cubic AgCuNiSn (110) surface (F-43m), 8.9 Å film; LDA; near-Fermi-level density of states (DOS, window half-width ≈ 0.2 eV) 0.455 states/eV per atom
fcc Ni; GGA-PBE; V/N 10.9 Å³/atom; vs measured: volume 10.94 Å³/atom (293 K, diffraction)
monoclinic Sn3GeSi2N8 (Pm), neutral N vacancy (VN) (site 4 of 8), 28-atom cell; GGA-PBE; maximum atomic displacement in the host lattice 0.945 Å
Fe3Co2Ni (Cmmm); GGA-PBE; near-Fermi-level density of states (DOS, window half-width ≈ 0.4 eV) 0.951 states/eV per atom; spin polarisation near the Fermi level -67.32 %; maximum site-projected spin moment 2.739 μB
Bi2InSbS2Te4, 2D sheet; r2SCAN+rVV10 (remark: doubtful); valence band maximum below the vacuum level 5.47 eV
monoclinic SbBr3 (C2/m), 2D sheet, 2 layers; PBE+D3(BJ); valence band maximum below the vacuum level 6.59 eV
orthorhombic GaAl2P2As (010) surface (Imm2), 7.8 Å film; GGA-PBEsol; valence band maximum below the vacuum level 5.45 eV
tetragonal ScInN2 (P-4m2); GLLB-SC; theoretical band-gap energy 2.42 eV
cubic Hf3SnO8 (P-43m); HSE06@PBE; theoretical maximum bandgap in the neighbourhood of the Fermi energy 5.498 eV; theoretical energy of the lowest unoccupied state relative to the highest occupied state 5.498 eV
orthorhombic YbScSi2 (Amm2), under +0.75% of biaxial strain in the (100) plane (on the ordered crystal's own axes); PW91; near-Fermi-level density of states (DOS, window half-width ≈ 0.4 eV) 1.512 states/eV per atom
CuAuSn, (001) thin film, about 13 Å thick, with In for the outermost Sn; GGA-PBEsol; average distance from each atom to its closest neighbor 2.693 Å; out-of-plane distance between the outermost atoms 10.28 Å; distance from a substituted site to the nearest host atom in the film 2.813 Å
rhombohedral Ga5PAs4 (11-20) surface (R3m), 4.0 Å film; LAK; valence band maximum below the vacuum level 5.50 eV
2H-AlN (10-10) surface, 13.5 Å film; PBE+D3; valence band maximum below the vacuum level 5.66 eV; vs measured: AlN (P63mc): ionisation energy 9.5 eV (air-exposed epitaxial film, unchanged after sputter and anneal, synchrotron ARUPS)
Sn3Si (P1); LDA; near-Fermi-level density of states (DOS, window half-width ≈ 0.4 eV) 0.239 states/eV per atom
orthorhombic WSnSe4 (Imma); LAK (remark: doubtful: it includes the strain energy of another functional's geometry); E_form -0.23 eV/atom
cubic CoGe (110) surface (Pm-3m), 12.2 Å film; AM05; near-Fermi-level density of states (DOS, window half-width ≈ 0.2 eV) 0.746 states/eV per atom; spin polarisation near the Fermi level -5.64 %; maximum site-projected spin moment 0.605 μB
beta-LiAl (110) surface (Fd-3m), 20.2 Å film; GGA-PBEsol; WF 4.08 eV
hexagonal ZnTe (P6_3mc); GGA-PBEsol; V/N 27.9 Å³/atom; vs measured: ZnTe (F-43m): volume 28.22 Å³/atom (diffraction)
cubic CdZn3Se4 (P-43m), Ga-on-Cd substitution (GaCd), 1 in 4; GGA-PBEsol; substitution energy 1.00 eV
trigonal Ga2NAs (11-20) surface (P3m1), 7.1 Å film; GGA-PBEsol; E_surf 0.13 J/m²
rock-salt InN, neutral N vacancy (VN), 32-atom cell, N-rich; PBE+D3(BJ) (remark: doubtful: it includes the strain energy of another functional's geometry); defect formation energy 1.98 eV
trigonal TiTa2NbCo8 (P3m1); GGA-PBEsol; near-Fermi-level density of states (DOS, window half-width ≈ 0.4 eV) 1.397 states/eV per atom; spin polarisation near the Fermi level -7.65 %; maximum site-projected spin moment 0.616 μB
triclinic In4P2AsSb (P1), Ge-on-Sb substitution (GeSb), 1 in 4; PBE+D3(BJ); theoretical energy of the lowest unoccupied state relative to the highest occupied state 0.000 eV
villiaumite (NaF), (001) surface plane, 7.0 Å film; GGA-PBEsol; E_surf 0.32 J/m²
hexagonal LaY2 (11-20) surface (P-6m2), 7.2 Å film; GGA-PBEsol; E_surf 1.00 J/m²
orthorhombic Mg2ZnO3 (010) surface (Immm), 4.3 Å film; HSE; theoretical minimum direct band gap 3.752 eV
CuPt-ordered Ga2AsSb (11-20) surface (R3m), 6.3 Å film; r²SCAN; electron affinity (EA) 4.77 eV
Pb3SSe2 (P-3m1), (11-20) surface, 8.7 Å film; GGA-PBE; theoretical band-gap energy 1.26 eV
rhombohedral SnGeSeTe (R3m); rev-vdW-DF2; E_form -0.33 eV/atom
orthorhombic Ta2O5 (010) surface (Cmmm), 13.0 Å film; LDA; electron affinity (EA) 5.11 eV; vs measured: Ta2O5 (phase not stated): electron affinity 3.2 eV
trigonal ScAlN2 (11-20) surface (P3m1), 10.0 Å film; GGA-PBE; valence band maximum below the vacuum level 4.26 eV
monoclinic Na3LiAl4O8 (C2), neutral Al vacancy (VAl) (site 1 of 3), 32-atom cell; GGA-PBEsol; theoretical maximum bandgap in the neighbourhood of the Fermi energy 3.619 eV; theoretical energy of the lowest unoccupied state relative to the highest occupied state 0.000 eV